C11b MoSi₂, (110) facet | PET-MAD, on structures that it relaxed and DFT didn't (remark: on (110), with the saddle 0.39 eV below the gas) | MLIP activation barrier Ea for H₂ dissociation from the gas phase at MLIP-optimized geometries: 0.00 eV
Ba₈Bi₁₅AsO₄₈ (No. 149) | r2SCAN meta-GGA | theoretical density: 6.78 g/cm3 | E_compound − E_competing phases: 19 meV atom⁻¹ | cohesive energy: 4.12 eV per atom
titanium iron germanide TiFeGe₂ (No. 55) | r2SCAN meta-GGA | theoretical density: 7.18 g/cm3 | E_compound − E_competing phases: 31 meV atom⁻¹ | cohesive energy: 4.63 eV per atom | D(EF): 0.50 per eV per atom
Y₄Ti₃GeO₁₄ (No. 166), (10-14) facet | r2SCAN meta-GGA | surface energy γ: 1.39 J m-2
Lu₂O₂(O₂) (No. 12) | G0W0 with the Bethe-Salpeter equation (from r2SCAN) (remark: estimated for the indirect exciton, with the direct one at 4.99 eV) | calculated G0W0+BSE optical gap: 4.89 eV
Ag₂HgSiTeSe₃ (No. 1) | HSE06 hybrid DFT | calculated smallest valence-to-conduction band separation at the same k-point: 1.58 eV
thulium zinc aluminum germanide TmZnAlGe₂ (No. 156) | r2SCAN meta-GGA (remark: 4f moments left out) | net magnetization: 0.00 μB/atom
Bi₇AuGe₈Te₂₀ (No. 8), (223) facet | r2SCAN+rVV10 (remark: perhaps lowered by a distortion) | surface energy γ: 0.37 J m-2
scandium indium nitride Sc₂InN (No. 194) | DFT (PBEsol) | net magnetization: 0.00 μB/atom
yttrium nickel scandium fluoride Y₇Ni₄ScF₃₂ (No. 8) | r2SCAN+U | mean atomic volume: 12.8 Å3/atom
AlSbO₄ (No. 65), (010) facet | the study of adsorption in HSE06+D4 (starting from r2SCAN's structures) (remark: at this coverage) | E_ads(H) from HSE06+D4: 1.234 eV
intermetallic Ta₅Mo₄Co (No. 123), (111) facet | r2SCAN meta-GGA | surface energy γ: 2.98 J m-2
stannite CuZn₂InS₄ (No. 121) | a search for surface states (r2SCAN+rVV10) (remark: may differ on a face or cut of like energy) | calculated energy depth to which empty surface states extend into the bandgap: 0.00 eV | calculated energy by which filled surface states extend into the bandgap: 0.15 eV | calculated part of the energy gap Eg taken up by surface states: 0.15 eV
MgPa2O6 (Immm) | r2SCAN meta-GGA | heat of formation: -3.66 eV per atom
mercury beryllium sulfide Hg₃BeS₄ (No. 121) | HSE06 hybrid DFT | calculated smallest valence-to-conduction band separation at the same k-point: 1.38 eV
barium ruthenium tungsten oxide Ba₁₂Ru₃WO₂₈ (No. 2) | r2SCAN meta-GGA | shear modulus: 28 GPa | tensile modulus: 76 GPa
Mg2MnNb2O8 (C2/c), (100) surface | the study of adsorption in HSE06 (starting from r2SCAN's structures) | Ead of C using HSE06: 7.10 eV
tantalum telluride Ta₃Te₂ (No. 139) | r2SCAN+D4 | heat of formation: -0.29 eV per atom
MgVO3 (Cmcm) | r2SCAN meta-GGA | compression modulus: 120 GPa
Ga(NO₂)(NO₃)₄ (No. 82), (211) facet | r2SCAN+rVV10 (remark: perhaps lowered by a distortion) | surface energy γ: 0.25 J m-2
Sc2V2O7 (C2/m) | r2SCAN+U | theoretical density: 3.60 g/cm3 | E_compound − E_competing phases: 17 meV atom⁻¹
wurtzite-stannite Ag₂ZnGeS₄, (120) facet | r2SCAN+rVV10 | surface energy γ: 0.40 J m-2
scandium chromium oxide ScCrO₃ (No. 148) | r2SCAN meta-GGA | maximum atomic magnetic moment μ_max: 2.41 μB | saturation magnetization: 0.00 T | energy of the lowest non-ferromagnetic order relative to the ferromagnetic state: -20 meV per magnetic atom; vs experiment: ScCrO3 (Pnma): ordered moment = 2.7 μB (for Cr, at 1.5 K, by neutron diffraction, on a powder)
pyrite-type MgSe₂ | the study of doping limits (r2SCAN+rVV10, against HSE06's band edges) | n-type doping limit below the CBM: 0.79 eV | p-type Fermi level limit above Ev: -0.12 eV
Zn₈TeSe₇ (No. 216) | derived from HSE06, and from the study of doping limits (r2SCAN, against HSE06's band edges) | doping-limit window width: 2.64 eV
Ta4FeP (P4/mcc) | r2SCAN meta-GGA | elongation of the crystal's equilibrium form: 1.01 | flatness of the equilibrium crystal habit: 1 | largest {hkl} Wulff area fraction: 38 % | Wulff-averaged surface energy: 2.47 J m-2 | formation energy at a particle size of 5 nm: -0.078 eV per atom | sphericity of the Wulff shape: 0.96
ZrMn2 (P63/mmc), (11-22) surface | r2SCAN meta-GGA | workfunction: 3.88 eV
lanthanum samarium iron oxide La₃SmFe₄O₁₂ (No. 6) | r2SCAN+U | theoretical density: 6.74 g/cm3 | E_compound − E_competing phases: 5 meV atom⁻¹
Sr₂MgTeO₆ (No. 12) | HSE06+D3 | calculated band-gap energy: 5.02 eV
RbPt5Ge2 (Immm), (100) surface | r2SCAN meta-GGA | workfunction: 4.05 eV
niobium ruthenium germanide Nb₂Ru₃Ge₂ (No. 160) | r2SCAN meta-GGA | mean atomic volume: 15.8 Å3/atom
silver rhodium sulfide AgRhS₂ (No. 11) | r2SCAN meta-GGA | formation energy of the most stable exchange antisite pair: 3.72 eV